Compound	Space group	lab value	Functional	Result
Sr2CdAs2	Cmc2_1, no. 36	volume 28.52 Å³/atom (150 K, diffraction)	r²SCAN+rVV10	volume 28.5 Å³/atom
LiCaSb	Pnma, no. 62	-	r2SCAN meta-GGA	shear modulus 29 GPa; Young's modulus 70 GPa
B4C (010) surface	Cm, no. 8	-	r²SCAN+rVV10	surface energy 4.03 J/m2
MnCu2Ag	Fm-3m	-	r2SCAN meta-GGA	bulk modulus 122 GPa
ScNi5 (11-20) surface	P6/mmm, no. 191	-	r2SCAN meta-GGA	surface energy 2.18 J/m2
As	I213	As (R-3m): Young's modulus 75.8 GPa	r²SCAN+rVV10	shear modulus 15 GPa; Young's modulus 39 GPa
AgCuCdSiS4	Pc	-	HSE06+D3	calculated least direct gap 2.38 eV; calculated band gap with spin-orbit coupling 2.37 eV; density 4.57 g/cm³; energy above competing phases 4 meV/atom
Mn3N	P6_322, no. 182	-	r²SCAN+DMFT at 600 K	share of one kind of magnetic ion in the states at the poorer edge of the gap by DMFT 0.00 %; mean lasting moment of the Mn atoms by DMFT 2.97 μB
ZnInAsSe (11-20) surface	R3m, no. 160	-	r²SCAN+rVV10	ionization energy 5.41 eV
GdNiSi2	Cmcm	-	r2SCAN meta-GGA	formation energy -0.85 eV/atom
A15 Mo3Ge (221) surface	-	-	r2SCAN meta-GGA	work function 4.18 eV
HgCd2Te2S	Cmc21	-	r²SCAN+rVV10	net magnetic moment 0.00 μB/atom
HfCuGa	P6_3/mmc, no. 194	-	r2SCAN meta-GGA	bulk modulus 141 GPa
K4ZrTe4	P4_2/nmc, no. 137	-	diffusion Monte Carlo on cohesion (with LDA's fixed nodes)	cohesive energy by diffusion Monte Carlo 3.35 eV per atom
HfZrC	Imma, no. 74	-	DFT (PBEsol)	bulk modulus 144 GPa
defect chalcopyrite CdGa2S4	I-4	band gap 3.58 eV (300 K)	HSE06, with r²SCAN's spin-orbit correction	calculated band gap in the cell 3.34 eV